Calculated properties

SevenNet-l3i5+D3(BJ) (machine-learned potential) gives ZrSi3O8 (space group #12) a mean atomic volume of 9 Å³/atom.
PBEsol gives Ge4AlInN2 (space group #187) a mean atomic volume of 17 Å³/atom.
PBE gives Ca2TiRuO6 (space group #123) a mean atomic volume of 12 Å³/atom.
PBE+D3(BJ) gives WMoO2S2 (space group #187) (+2% isotropic strain within the (0001) plane) a mean atomic volume of 15 Å³/atom.
r2SCAN gives RuCo3NiSi10 (space group #44) a mean atomic volume of 13 Å³/atom.
SevenNet-l3i5 (machine-learned potential) gives Ge5Si3 (space group #38) (at 5 GPa) a mean atomic volume of 21 Å³/atom.
LAK predicts that NaCuSe (space group #129) has a mean atomic volume of 19 Å³/atom. In experiments on it, the volume is 19.11 Å³/atom (diffraction).
r²SCAN+D3(BJ) predicts that gold monochloride (space group #138) has a mean atomic volume of 24 Å³/atom.
optB88-vdW gives Ta2NbSe2Te4 (space group Cm) (-1.5% uniaxial strain along [001]) a mean atomic volume of 26 Å³/atom.
PBE gives PdNi (space group #187) (NSP calculation) a mean atomic volume of 13 Å³/atom.
PET-OMAD-S (machine-learned potential) gives GeCP2H5I3 (space group #38) (remark: doubtful: it relaxed to a cell whose proportions differ from the given one's by over 8%) a mean atomic volume of 22 Å³/atom.
PET-MAD-S 1.6+D3(BJ) (machine-learned potential) gives tetragonal SrHfO3 (space group I4/mcm) (-0.8% biaxial strain in the (001) plane) a mean atomic volume of 13 Å³/atom.
MACE-MPA-0 (machine-learned potential) predicts that Cs2ZnSeSO6 (space group #166) (+1% isotropic strain within the (0001) plane) has a mean atomic volume of 18 Å³/atom.
PBE predicts that InGa2P3 (space group #146) (at 3 GPa) has a mean atomic volume of 22 Å³/atom.
MACE-MPA-0 (machine-learned potential) gives Sn3Ge (space group #15) (-1.2% isotropic strain within the (001) plane) a mean atomic volume of 26 Å³/atom.
PBE gives Mn2FeCo3Ni6 (space group Pmm2) (-0.8% biaxial strain in the (001) plane) a mean atomic volume of 11 Å³/atom.